First-principles data

DFT (PBE) run on InGa2Al2P5 (Imm2, No. 44) finished: formation energy per atom = -0.5 eV atom⁻¹
WC run on SnGeSSe, two-dimensional crystal, uniaxially strained by +2% along a shortest lattice vector, transverse dimensions unchanged finished: hole effective mass m_h* harmonically averaged over directions = 0.232 m_e
DFT (PBE) run on CoNiSi4 (R-3m), +1.5% uniaxial strain along [0001] finished: electronic DOS in a window of about ±0.2 eV centered on the Fermi energy = 0.183 states/eV per atom
DFT (PBE) run on CoAl2O4 (Fd-3m, No. 227) (remark: doubtful) finished: computed E_gap = 1.1 eV; vs experiment: CoAl2O4 (Fd-3m): band gap 3.9 eV (powder, nanostructure, diffuse reflectance)
r2SCAN meta-GGA run on PbBi2Se4, two-dimensional crystal finished: computed E_gap = 1.2 eV
DFT-LDA run on Al3PAs2 (Imm2, No. 44), in the unit cell of Ga3PAs2 finished: hole effective mass m_h* harmonically averaged over directions = 0.277 m_e, Voigt–Reuss–Hill shear modulus = 45.01 GPa, E_VRH = 114.1 GPa, VRH Poisson's ratio = 0.267, longitudinal sound velocity v_l (polycrystalline) = 6.461 km/s
mBJ run on LaScNb2O8 (I-4, No. 82) finished: CBM effective mass = 6.09 m_e
DFT (PBEsol) run on SnTeO4 (Cmmm, No. 65) finished: CBM effective mass = 0.43 m_e
WC run on Na2PdC2 (P-3m1, No. 164), -1.2% (0001) biaxial strain finished: elastic strain energy = 1.222 meV per atom, mean in-plane stress σ_∥ (positive = tensile) = -0.943 GPa
DFT (PBEsol) run on Ti2Nb2VN5 (R3m, No. 160), +1.5% (0001) biaxial strain, out-of-plane dimension fixed finished: electronic DOS in a window of about ±0.2 eV centered on the Fermi energy = 0.486 states/eV per atom
RPBE run on ZrW3Si8 (Cm, No. 8) finished: electronic DOS in a window of about ±0.4 eV centered on the Fermi energy = 0.411 states/eV per atom
PBE+D3(BJ) run on PtSTe (P3m1, No. 156) finished: ρ = 9.761 g cm⁻³, average nearest-neighbour interatomic distance = 2.543 angstrom, cell parameter a = 3.836 angstrom, c-axis length = 4.736 angstrom, average distance from the Pt site to its 3 nearest neighbors = 2.498 angstrom